AgInTe2 (I-42d): theory against experiment

Lattice thermal conductivity at 300 K
- calculated, Boltzmann equation in PET-MAD, on a structure that the potential relaxed and DFT didn't, by the Boltzmann equation in a learned potential: 1.72 W/(m K)
- expt.: 0.015 W/(cm K), or 1.5 W/(m K) (thermal conductivity, chalcopyrite)
- expt.: 1.57 W/(m K) (thermal conductivity, polycrystal, 295 K, less the electrons' part, laser flash)
- expt.: 2.05 W/(m K) (thermal conductivity, polycrystal, 295 K, laser flash)
- expt.: 1.55 W/(m K) (thermal conductivity, chalcopyrite)